Crystal	Space group	System	Method	Remark	Result	experiment
LaPd2Al	Pmmn, #59	same cell size and shape as SrPd2Al	DFT-HSE06	-	calculated band gap 0.00 eV	-
TaPt8	I4/mmm	+0.8% uniaxial strain along [100]	EAM (force field)	-	volume 15.4 Å³/atom	-
Pd6Ag3AuSn2	Cm	-	MACE-MPA-0 (machine-learned potential)	-	volume 17.0 Å³/atom	-
RuRh2Ag	P3m1, #156	-	DFT-r2SCAN	-	energy of formation 0.22 eV/atom	-
Cs2MgSnTe4	I-42m, #121	-	TPSS	-	calculated band gap 1.25 eV	-
PbZn4S2Se3	R3m, #160	-	DFT (LDA)	doubtful: it includes the strain energy of another functional's geometry	energy of formation -0.59 eV/atom	-
SrZnCdF6	P312, #149	-	r2SCAN+D4	-	mean electronic relative permittivity 2.205; long-wavelength refractive index (mean over directions) 1.485; birefringence (extraordinary less ordinary index) -0.038	-
CdZn4S4Se	Imm2, #44	-	DFT-r2SCAN	-	hole mass (harmonic mean over directions) 0.421 m_e	-
NaCrTiS4	Cm, #8	under 5 GPa	LAK	-	calculated band gap 0.66 eV	-
GeSi2	Imma	-1% uniaxial strain along [010]	Tersoff (force field)	-	volume 20.7 Å³/atom	-
AgGaSn2	P4/mmm	-	DFT-PBEsol	-	energy of formation 0.02 eV/atom	-
In3GaGe4O14	R-3m, #166	-	DFT-HSE06	-	highest zone-centre vibration of the computed cell 851.2 cm⁻¹	-
Re5Ga	Cmmm, #65	-	MS-PBEl	-	density of states within about 0.2 eV of the Fermi level 0.952 states/eV per atom	-
BaSr5O2S4	Cm, #8	-	DFT-r2SCAN	-	volume 24.6 Å³/atom	-
Ta2NbRu	P4/mmm	-0.75% biaxial strain in the (100) plane	DFT-r2SCAN	-	lattice constant c 3.185 Å; density 13.96 g/cm³; mean distance to the nearest neighbour 2.765 Å; shortest distance from Ru to its first shell of neighbours 2.765 Å; longest distance from Ru to its first shell of neighbours 2.794 Å; strain normal to the (100) plane 0.787 %	-
Hf2InN	P63/mmc	-	DFT-r2SCAN	-	volume 16.7 Å³/atom	-
4H-SnS2	P63mc	+3% biaxial strain in the (0001) plane	evGW0@r2SCAN	-	calculated band gap 2.07 eV	unstrained SnS2 (4-layer polytype, P63mc): band gap 2.22 eV (optical absorption)
CdY2Ag	P4/mmm, #123	ε_biax = +1.2% in the (001) plane	DFT-HSE06	without LO-TO splitting	top optical phonon 148 cm-1	-
BaSrCdP2	Cmc21, #36	-	PBE0	-	calculated band gap 2.22 eV	-
B2PAs	Pmc21	+2.4% biaxial strain in the (001) plane	PBEsol+D3(BJ)	without LO-TO splitting	top optical phonon 766 cm-1	-
CsLi2AsBr6	R-3, #148	-	DFT-PBEsol	-	lowest optical phonon at the zone centre (negative if imaginary) 32.92 cm⁻¹; mean electronic relative permittivity 3.565; long-wavelength refractive index (mean over directions) 1.888; birefringence (extraordinary less ordinary index) -0.244	-
fluorite-type cobalt disilicide	-	-	r2SCAN-L	-	volume 12.6 Å³/atom	volume 12.87 Å³/atom (diffraction)
chalcopyrite lithium gallium selenide	-	-	r2SCAN+D3(BJ)-ATM	-	volume 22.9 Å³/atom	LiGaSe2 (Pna21): volume 22.98 Å³/atom (diffraction)
Cu3Au-type MnNi3	-	+1% uniaxial deformation along [110]	HSE12s	doubtful: the cell isn't fully relaxed	volume 13.1 Å³/atom	unstrained MnNi3 (Pm-3m): volume 11.60 Å³/atom (diffraction)
ordered GaAs0.25Sb0.75	Pmm2, #25	same cell size and shape as In4AsSb3	DFT-r2SCAN	-	calculated band gap 0.00 eV	unstrained GaAs0.25Sb0.75 (alloy, F-43m): band gap 0.68 eV (polycrystal, 300 K, optical)
BaCu4P2	R-3m	-	optB88-vdW	-	energy of formation -0.40 eV/atom	-
rocksalt tin telluride	-	+2% uniaxial deformation along [110]	DFT-HSE06	-	calculated band gap 0.18 eV	unstrained SnTe (rock salt, Fm-3m): band gap 0.18 eV
NaMgSb	P4/nmm, #129	-	DFT-r2SCAN	-	calculated smallest direct gap 1.630 eV	-
Ga2AlP2As	I-4m2, #119	-	TASK	-	calculated smallest direct gap 2.326 eV	-
RhIrCu4	P4/mmm, #123	-	PBEsol+DMFT	-	largest lasting moment of a d shell in the paramagnet 0.193 μB; largest instantaneous moment of a d shell 1.197 μB; mass enhancement of the quasiparticles 1.106	-
Li3ReO4	I-42m, #121	under 10 GPa	SCAN+rVV10	-	volume 9.2 Å³/atom	-
ZnSc2ZrN4	I-4, #82	-	DFT-PBEsol	without LO-TO splitting	top optical phonon 683 cm-1	-